cubic KSrRhH6 (F-43m, no. 216), +3% biaxial strain in the (110) plane, other dimensions held | r²SCAN+D3(BJ)-ATM | lowest optical phonon frequency at Γ (imaginary shown as negative) 107.1 cm^-1 | mean electronic dielectric constant ε∞ 3.329 | directionally averaged long-wavelength refractive index 1.825
trigonal K2Mg2Si2O7 (P-31m, no. 162), at 1.5 GPa | SCAN0 | calculated energy band gap 8.34 eV
tetragonal beryllium monoxide (P42/mnm, no. 136), +2% uniaxial strain along [110], other dimensions held | DFT-HSE06 | calculated energy band gap 8.97 eV; vs expt.: unstrained BeO (wurtzite, P63mc): band gap = 10.6 eV
RbIrSe2 (R3m) | revPBE0 | calculated direct gap Eg,dir 2.870 eV
tetragonal indium orthoarsenate (I41/amd, no. 141) | r²SCAN+D4 | mean electronic dielectric constant ε∞ 3.690 | directionally averaged long-wavelength refractive index 1.921 | Δn (ne − no) 0.127
rhombohedral YInSSe (R3m, no. 160) | MACE-MPA-0 (machine-learned potential) | lowest optical phonon frequency at Γ (imaginary shown as negative) 35.88 cm^-1
tetragonal CaYNO (P4/mmm, no. 123) | DFT-r2SCAN | formation energy per atom -2.59 eV/atom
BeCu2SnTe4 (I-4), -2.4% uniaxial strain along [100], other dimensions held | DFT-r2SCAN | E_strained − E_unstrained 3.909 meV atom⁻¹ | uniaxial stress (tension positive) -1.952 GPa
triclinic ordered Ta0.5Nb0.5As1.25P0.75 (P1, no. 1) | GAM | energy of mixing ΔE_mix (reference states: TaNbAs4 and TaNbP4, both in space group Cm) 37.86 meV atom⁻¹
Fr2LuAgBr6 (Fm-3m), +1.5% uniaxial strain along [110] | DFT-PBEsol | E_strained − E_unstrained 0.584 meV atom⁻¹ | uniaxial stress (tension positive) 0.369 GPa
tetragonal SrMgZn3 (I-4m2, no. 119) | PET-MAD-S 1.6 (machine-learned potential) | cell volume per atom 21.7 Å^3/atom
In3Ga3As2Bi4 (Pmm2) | DFT-PBEsol (remark: without LO-TO splitting) | maximum zone-center phonon frequency (no LO-TO splitting) 208 cm^-1
trigonal ordered Hf0.8Zr0.2S1.8Te0.2 (P3m1, no. 156) | rVV10 | formation energy per atom -1.60 eV/atom
trigonal TaNb2TiC4 (P3m1, no. 156) | r²SCAN+rVV10 | formation energy per atom -0.32 eV/atom
tetragonal Ge2HfO4 (P42/mbc, no. 135) | DFT-PBEsol | cell volume per atom 15.5 Å^3/atom
tetragonal ZnAgIn (P4/nmm, no. 129) | DFT-HSE06 | density of states within about 0.2 eV of the Fermi energy 0.200 states/eV per atom